DFT results

Calculations on tetragonal MgHgZn2Se4 [P-4m2, no. 115] with PBEsol (remark: without LO-TO splitting) yield a highest-frequency Γ mode without LO–TO splitting of 314 cm-1. Calculations on tetragonal PbS [P4/nmm, no. 129] with LDA (remark: without LO-TO splitting) yield a highest-frequency Γ mode without LO–TO splitting of 168 cm-1. When PbS (Fm-3m) is measured, the highest zone-centre phonon is 65.04 cm⁻¹ (300 K, zone-centre TO phonon). Calculations on tetragonal V5Mo2 [I4/mmm, no. 139] (at 10 GPa) with HSE06 (remark: without LO-TO splitting) yield a highest-frequency Γ mode without LO–TO splitting of 327 cm-1. Calculations on YPtAuAg [I-4m2] (+1% uniaxial strain along [001]) with PET-OMat-S (machine-learned potential) (remark: without LO-TO splitting) yield a highest-frequency Γ mode without LO–TO splitting of 182 cm-1. With PBEsol, we obtain for Li2Pb2Se3 [C2/m] (remark: without LO-TO splitting) a highest-frequency Γ mode without LO–TO splitting of 369 cm-1. With PBEsol+D3(BJ), we obtain for NaCuS [F-43m] (remark: without LO-TO splitting) a highest-frequency Γ mode without LO–TO splitting of 328 cm-1. Calculations on rhombohedral Sn3SeS5 [R3, no. 146] with rVV10 (remark: without LO-TO splitting) yield a highest-frequency Γ mode without LO–TO splitting of 304 cm-1. With MACE-MPA-0 (machine-learned potential), we obtain for tetragonal SrMg2La [P4/mmm, no. 123] (remark: without LO-TO splitting) a highest-frequency Γ mode without LO–TO splitting of 181 cm-1. With PET-OMat-S+D3(BJ) (machine-learned potential), we obtain for Sn2PtS3Se3 [P3m1] (+2.4% uniaxial strain along [0001]) (remark: without LO-TO splitting) a highest-frequency Γ mode without LO–TO splitting of 320 cm-1. Calculations on tetragonal Cs2MnCl4Br2 [I4/mmm, no. 139] with PBEsol (remark: without LO-TO splitting) yield a highest-frequency Γ mode without LO–TO splitting of 337 cm-1. With r2SCAN, we obtain for hexagonal NbRuSi [P-6m2, no. 187] (constrained to the NbRuGe lattice) (remark: without LO-TO splitting) a highest-frequency Γ mode without LO–TO splitting of 326 cm-1. Calculations on triclinic La4Se5S [P-1, no. 2] with PBEsol (remark: without LO-TO splitting) yield a highest-frequency Γ mode without LO–TO splitting of 229 cm-1.